Within r2SCAN, cubic perovskite potassium niobium oxide is found to have a V/N of 12.8 Å3/atom. Experimentally, KNbO3 (P4mm) has a volume of 12.98 Å³/atom (diffraction). HfB2O5 (space group P21/c) was studied in PBEsol, where its V/N equals 8.5 Å3/atom. EuCdGeSe4 (space group Ama2) was studied in r2SCAN+D3, where its Eu spin magnetic moment ms equals 6.86 Bohr magnetons. tetragonal bismuthyl bromide was studied in PBE0 (remark: without LO-TO splitting), where its top zone-centre optical mode equals 501 cm^-1. cubic trivanadium silicide was studied in revPBE, where its V/N equals 13.2 Å3/atom. Measurements on V3Si (Pm-3n) find a volume of 13.03 Å³/atom (diffraction). Within r2SCAN, corrected for spin-orbit coupling, Ba2SmInTe5 (space group Cmc21) (remark: 4f levels left out) is found to have a theoretical band-gap energy of 0.84 eV. rutile-type nickel difluoride was studied in OFR2, where its formation enthalpy equals -1.85 eV per atom. In experiments on it, the formation enthalpy is -157.2 kcal/mol (298 K). Within r2SCAN0, cubic cesium trichlorostannate (using the r2SCAN-rVV10 relaxed structure) is found to have a theoretical direct gap Eg^dir of 1.75 eV. In the lab, CsSnCl3 (Pm-3m) shows a band gap of 2.83 eV (cubic perovskite, powder, 300 K, UV-visible diffuse reflectance). Within r2SCAN, TmZn (space group Pm-3m) is found to have a bulk modulus B of 72 GPa. Measurements on it find a bulk modulus of 70.7 GPa (300 K). C15 LaIr2 was studied in HSE06, where its formation enthalpy equals -0.81 eV per atom. Within BLYP, Th2Se5 (space group Pbcn) is found to have a V/N of 26.4 Å3/atom. As measured, it has a volume of 24.07 Å³/atom (diffraction). Within PET-MAD (a learned potential that was trained on r2SCAN), at its own relaxed structure and not DFT's, B11 TiAg (space group P4/nmm) is found to have a V/N of 17.2 Å3/atom. Experiment gives TiAg (P4/mmm) a volume of 17.17 Å³/atom (diffraction). Within B3LYP, cubic barium tin oxide (geometry: r2SCAN) is found to have a theoretical direct gap Eg^dir of 3.17 eV. Experimentally, it has a smallest direct gap of 3.57 eV (cubic perovskite, single crystal, 300 K, STEM-EELS). Within vdW-DF2, calcite-type ferric borate (space group R-3c) is found to have a Fe spin magnetic moment ms of 3.71 Bohr magnetons. In the lab, FeBO3 (R-3c) shows an ordered moment of 4.7 μB (for Fe, 77 K). Within vdW-DF3-opt2, alpha-strontium orthophosphate (space group R-3m) is found to have a V/N of 12.7 Å3/atom. In the lab, it shows a volume of 12.76 Å³/atom (300 K, diffraction). zinc blende aluminium phosphide (geometry: r2SCAN) was studied in mBJ, where its theoretical direct gap Eg^dir equals 4.22 eV. Experimentally, AlP (F-43m) has a smallest direct gap of 3.6 eV (cubic, 4.2 K, at Γ point).